Computed values

PbAs (space group P-3m1, no. 164) by rev-vdW-DF2 → average DOS within approximately ±0.2 eV of the Fermi level 0.390 states/eV per atom, average electron speed at the Fermi level 6.002 10⁵ m/s, ΔE relative to C2/m 118.6 meV per atom
Cu₂Ca₄S₅O (space group C2/m, no. 12) by r2SCAN meta-GGA → calculated band gap 0.00 eV
rock-salt yttrium monoselenide, +1.6% strain applied along the [001] axis by LAK → volume per atom 25.1 A^3/atom [experimental value: unstrained YSe (Fm-3m): volume 23.19 Å³/atom (diffraction)]
Bi2S3 (space group Pccn), +2.4% biaxial strain in the (001) plane by r2SCAN meta-GGA → cell length a 5.754 angstrom, b-axis lattice constant 16.13 angstrom, c lattice constant 6.606 angstrom, D_calc 5.569 g cm⁻³, mean nearest-neighbour distance 2.585 angstrom, shortest Bi–neighbor distance in the first coordination shell 2.569 angstrom [experimental value: unstrained Bi2S3 (orthorhombic, Pnma): density 6.78 g/cm³ (298 K)]
As₂S₂Te (space group R3m, no. 160) by RPA@r2SCAN (remark: doubtful: it includes the strain energy of another functional's geometry) → ΔEf -0.09 eV/atom
B2 RuAl (space group Pm-3m), -0.8% biaxial strain in the (110) plane by r2SCAN meta-GGA → volume per atom 13.1 A^3/atom [experimental value: unstrained RuAl (Pm-3m): volume 13.39 Å³/atom (diffraction)]
Ni3Pd3AgBi (space group Amm2), no spin by GGA-PBEsol → cell length a 3.924 angstrom, b-axis lattice constant 7.853 angstrom, c lattice constant 7.450 angstrom, D_calc 11.75 g cm⁻³, mean nearest-neighbour distance 2.645 angstrom
TiPtPb (space group F-43m), on the lattice of HfPtPb by PBEsol+DMFT → largest long-lived d-shell local moment in the paramagnetic state 0.005 Bohr magnetons, largest instantaneous d-shell magnetic moment 1.615 Bohr magnetons